Compound & Space group & Case & Theory & Remark & Calculated widest DOS gap near the Fermi level E$_F$ [eV] & Calculated energy of the lowest unoccupied state relative to the highest occupied state [eV] & measured \\
\hline
Cd1 S1 Se1 Zn1 & P$\bar{4}$m2 & - & PBEsol & - & 0.955 & 0.955 & Cd0.5Zn0.5S0.5Se0.5 (wurtzite, P63mc): band gap 2.45 eV (film, 300 K, optical transmission) \\
S3 Sc2 & C2/c & neutral scandium vacancy defect (VSc) (site 2 of 2), simulation box of 30 atoms & r2SCAN & doubtful: the moment doesn't fit the electron count, so bands are partly filled on this k-mesh & 1.269 & 0.000 & undoped S3 Sc2 (Fddd): band gap 2.78 eV \\